r2SCAN+U predicts that Fe3SbAs2O12 (P2/c) has a volume of 10.1 Å³ per atom.
r2SCAN+rVV10 predicts that Sr2HfGeO6 (C2/m) has a volume of 12.2 Å³ per atom.
r²SCAN predicts that Na8UP (P4/nmm) has a volume of 35.2 Å³ per atom.
r2SCAN+rVV10 gives Cs2NiO3 (C2/m) a volume of 21.2 Å³ per atom.
r²SCAN predicts that YbYSc2O6 (P21/m) has a volume of 12.1 Å³ per atom.
Measurements on AlO(OH) (Pnma) find a volume of 7.38 Å³/atom (diffraction). HSE06+D3 predicts that AlO(OH) (R3m) has a volume of 7.7 Å³ per atom.
r²SCAN predicts that thallium tricyanomethanide (TlC4N3) (P-1) has a volume of 19.1 Å³ per atom.
r2SCAN+rVV10 gives Dy3InC (Pm-3m) a volume of 23.4 Å³ per atom.
r2SCAN+rVV10 gives LiCuSc2Se4 (R-3m) a volume of 19.6 Å³ per atom.
r²SCAN predicts that Y2TaReN6 (Pmn21) has a volume of 15.0 Å³ per atom.
GGA-PBE predicts that MnOBr (R-3) has a volume of 18.9 Å³ per atom.
r²SCAN gives BaLaScTcO6 (R3) a volume of 13.3 Å³ per atom.
r²SCAN gives LaRhSi (P4/nmm) a volume of 22.1 Å³ per atom.
r2SCAN+U predicts that Ni3MnCl8 (P2/m) has a volume of 21.9 Å³ per atom.
In experiments on GeO2 (P42/mnm), the volume is 9.20 Å³/atom (diffraction). r²SCAN predicts that germania (GeO2) (R32) has a volume of 22.2 Å³ per atom.
r2SCAN+rVV10 gives Tl2HgI4 (P21/c) a volume of 41.3 Å³ per atom.